HfWO$_{4}$ in P4/nmm, #129, +1% biaxial strain parallel to (001)
functional: LDA
calculated band gap: 0.00 eV

Hf2Zr2Se7Te in Pm, +1.5% uniaxial strain along [100]
functional: r2SCAN
remark: doubtful: the gap is so narrow that the bands may be crossed or inverted
calculated band gap: 0.13 eV

VMo$_{2}$TaS$_{8}$ in P3m1, #156
functional: HSE06
calculated band gap: 0.00 eV

C28H24N2O4S4 in P-1, at 2 GPa
functional: HSEsol
calculated band gap: 1.46 eV

Nb$_{3}$S$_{2}$ in I4/mmm, #139
functional: HSE03+SOC
calculated band gap: 0.00 eV

ZrIn2Ga in I4/mmm
functional: HSE06
calculated band gap: 0.00 eV

2H-tungsten(IV) selenide, under +3.38% shear between [1$\bar{1}$00] and [11$\bar{2}$0]
functional: GFN1-xTB (tight binding)
calculated band gap: 1.35 eV
measured: unstrained WSe2 (P63/mmc): band gap 1.2 eV (indirect)

LuTaSe$_{4}$ in P2/c, #13, under +1.8% shear between [001] and [010]
functional: HSE06
calculated band gap: 1.17 eV

ZrMo$_{2}$Se$_{4}$Te$_{2}$ in Cm, #8
functional: HISS
calculated band gap: 0.00 eV

TlZnI$_{3}$ in C2/m, #12
functional: evGW0@r²SCAN
calculated band gap: 4.71 eV

InScGe$_{2}$O$_{7}$ in C2/m, #12
functional: HSE06
calculated band gap: 4.74 eV

BaSr$_{2}$FeO$_{5}$ in Immm, #71, AFM, alternating (001) planes
functional: HSE06
calculated band gap: 0.00 eV

MgSnZn$_{2}$O$_{4}$ in P2/m, #10
functional: HSE06
calculated band gap: 1.04 eV

Ti$_{2}$GaC in R3m, #160, uniaxially strained by +2% along [1$\bar{1}$00]
functional: HSE06
calculated band gap: 0.00 eV

CaMg$_{6}$Lu in P$\bar{6}$m2, #187
functional: HISS
calculated band gap: 0.00 eV

BaCd$_{2}$P$_{2}$ in P$\bar{3}$m1, #164, +3% biaxial strain parallel to (11$\bar{2}$0)
functional: HSE06@PBE
calculated band gap: 1.08 eV
measured: unstrained BaCd2P2 (P-3m1): band gap 1.51 eV (extrapolated with Varshni's formula, for 0 K, by photoluminescence)

zincblende magnesium selenide in F$\bar{4}$3m, #216, (001) biaxial strain, ε$_{∥}$ = +3%, ε$_{⊥}$ = 0
functional: DSH
calculated band gap: 4.18 eV
measured: unstrained MgSe (zincblende, F-43m): band gap 4.0 eV

zincblende Si$_{0.5}$Ge$_{0.5}$ in F$\bar{4}$3m, #216, +2% [001] uniaxial strain, lateral dimensions fixed
functional: r2SCAN
calculated band gap: 0.69 eV
measured: Si0.5Ge0.5 (alloy, amorphous): optical gap 1.43 eV (film, hydrogenated a-Si,Ge:H, about 50 at.% Ge, magnetron sputtered, Tauc plot)

Zr$_{3}$S$_{3}$Se$_{2}$Te in P3m1, #156, +0.8% biaxial strain parallel to (0001)
functional: TM
calculated band gap: 0.00 eV

VNi$_{6}$Si in P4/mmm, #123, uniaxially strained by -0.8% along [100]
functional: PBEsol
calculated band gap: 0.00 eV

Na$_{2}$AlH$_{5}$ in P4/mmm, #123, +2.4% biaxial strain parallel to (110)
functional: r2SCAN
calculated band gap: 2.37 eV

Ta$_{2}$Ir in I4/mmm, #139, uniaxially strained by -2% along [001]
functional: HSE06
calculated band gap: 0.00 eV

CoCu$_{3}$ in Pm$\bar{3}$m, #221, tetrahedral spin order
functional: PBEsol
calculated band gap: 0.00 eV

BaLaNS in Pca2$_{1}$, #29
functional: AM05
calculated band gap: 1.35 eV

PdCu$_{4}$ in Immm, #71
functional: r2SCAN
calculated band gap: 0.00 eV

ordered AlAs$_{0.25}$Sb$_{0.75}$ in Amm2, #38
functional: PBEsol
calculated band gap: 0.43 eV

CaTiGe$_{2}$O$_{7}$ in C2, #5, +0.5% biaxial strain parallel to (001)
functional: vdW-DF-C09
calculated band gap: 3.17 eV

Tl2SCl4Br2 in I4/mmm, on the lattice of Cs2SCl4Br2
functional: HLE16
calculated band gap: 2.28 eV

ordered Ba$_{2.5}$Sr$_{0.5}$Ti$_{2}$O$_{7}$ in Amm2, #38, uniaxially strained by +0.5% along [001]
functional: HSE06
calculated band gap: 3.38 eV

Ni$_{5}$Si$_{3}$ in Cmmm, #65
functional: r2SCAN
calculated band gap: 0.00 eV

zinc monoselenide in R3m, #160, +0.5% biaxial strain parallel to (0001)
functional: HSE06
calculated band gap: 2.34 eV
measured: unstrained ZnSe (F-43m): band gap 2.7 eV (bulk)

ZnAlNO in Pmc2$_{1}$, #26
functional: PBEsol
calculated band gap: 1.92 eV